[PBEsol] In [I4/mmm]: bulk modulus B0 = 45 GPa; vs experiment: bulk modulus 41.1 GPa (tetragonal, 298 K)
[PBE] breithauptite (NiSb) [P63/mmc]: computed energy band gap = 0.00 eV
[mBJ] PbMg3Se4 [P-43m]: computed min. direct gap = 2.558 eV
[LDA] hcp Mg [P63/mmc], at 0.5 GPa (remark: without LO-TO splitting): highest phonon wavenumber at q = 0 (without LO–TO splitting) = 264 cm-1; vs experiment: Mg (hcp, P63/mmc) at ambient pressure: highest zone-centre phonon 7.23 THz, or 241 cm⁻¹ (290 K, Γ3+ mode, from force-constant fit to measured phonon data)
[LDA] NiAs-type PdTe, +0.75% isotropic strain within the (0001) plane: volume = 20.6 Å³/atom; vs experiment: unstrained PdTe (P63/mmc): volume 21.17 Å³/atom (diffraction)
[TPSS] NaI [Fm-3m]: volume = 34.5 Å³/atom; vs experiment: volume 33.90 Å³/atom (diffraction)
[PET-OMAD-S (machine-learned potential)] ZB GaAs: shear modulus (VRH average) = 37.50 GPa, VRH-averaged elastic modulus E = 94.01 GPa, single-crystal elastic constant C11 = 96.94 GPa, single-crystal elastic constant C12 = 46.80 GPa, single-crystal elastic constant C44 = 49.13 GPa, Poisson's ratio (Voigt–Reuss–Hill average) = 0.253; vs experiment: shear modulus 46.6 GPa, Young's modulus 116 GPa, C11 118.8 GPa (zinc blende), C12 53.7 GPa (at room temperature, on a single crystal), C44 59.4 GPa (zinc blende, 300 K), Poisson's ratio 0.24
[PBEsol] CaCN2 [R-3m], ε_[0001] = +4.5%, uniaxial: a-axis length = 3.593 Å, lattice parameter c = 15.44 Å, ρ = 2.311 g cm⁻³, mean distance to the closest neighbouring atom = 1.546 Å, shortest bond length from Ca to its first coordination sphere = 2.467 Å, longest Ca–neighbour distance in the first coordination sphere = 2.467 Å; vs experiment: unstrained CaCN2 (F5_1 type, R-3m): a = 3.68, c = 14.88 Å; unstrained CaCN2 (hexagonal, R-3m): density 2.29 g/cm³ (298 K)
[optB86b-vdW] ordered Sc0.5In0.5N [R-3m], [0001]–[1-100] shear strain: +5.4% (remark: doubtful): direction-averaged hole mass mh (harmonic mean) = 0.419 m_e
[PBEsol] Sb2GaP2As [I-4m2]: ρ = 4.880 g cm⁻³, mean distance to the closest neighbouring atom = 2.518 Å, a-axis length = 3.847 Å, lattice parameter c = 20.69 Å, mean distance between the antimony site and the 4 closest atoms = 2.712 Å
[revPBE+D3] B3 AlSb, ε_[110] = -3%, uniaxial: computed energy band gap = 1.06 eV; vs experiment: unstrained AlSb (F-43m): band gap 1.65 eV (300 K)
[r2SCAN] ordered AlP0.5Sb0.5 [P-4m2], ε_[100] = -1%, uniaxial: computed min. direct gap = 0.905 eV
[PBEsol] Ti3InN [Pm-3m]: speed of sound (longitudinal, polycrystalline) = 5.788 km/s, polycrystalline shear wave velocity = 2.308 km/s, θD from the mean sound velocity = 320.7 K
[PBE] AlBAs2 [P-4m2]: computed energy band gap = 0.72 eV
[GW (G0W0 from PBE)] B3 BeTe, (110) in-plane biaxial strain of +3.6%, no out-of-plane cell relaxation: computed energy band gap = 2.73 eV; vs experiment: unstrained BeTe (zinc blende, F-43m): band gap 2.8 eV (300 K, indirect, optical reflection)
[PBE+D3] MgHgS2 [P-4m2]: θD from the mean sound velocity = 198.4 K
[GLLB-SC] rutile SnO2 [P42/mnm], 1.5 GPa: electron effective mass m* = 0.25 m_e; vs experiment: SnO2 (rutile, P42/mnm) at ambient pressure: electron mass 0.24 m_e
[PBEsol] CdMg2S3 [I-4m2]: static relative permittivity = 7.5
[r2SCAN] Zr3CN2 [P-3m1]: computed energy band gap = 0.00 eV
[PBEsol] rhombohedral KNbO3 [R3m]: lowest ω_opt(Γ) (< 0 if imaginary) = 179.3 cm-1, orientation-averaged phonon thermal conductivity at 300 K = 8.184 W/mK, lattice thermal conductivity κ⊥ (normal to c) at 300 K = 8.270 W/mK, κL,c(300 K) = 8.013 W/mK, lattice thermal conductivity (κxx + κyy + κzz)/3 at 300 K with one isotope per element = 8.231 W/mK; vs experiment: KNbO3 (orthorhombic, Amm2): thermal conductivity 4 W/(m K)
[LDA] Hf4Si3GeS4 [I-42m]: ΔE_mix vs. P4/nmm HfSiS and P4/nmm HfGeS = 2.834 meV/atom
[PBEsol] YRu2Si2 [I4/mmm]: volume = 16.3 Å³/atom
[PBEsol] AuScGe [P63mc], -3% isotropic strain within the (0001) plane: strain energy per atom = 30.04 meV/atom, ⟨σ∥⟩ (tension positive) = -9.093 GPa
[HSE06@PBE] Al2InPAs2 [P3m1], at the lattice parameters of GaAl2PAs2: computed energy band gap = 1.36 eV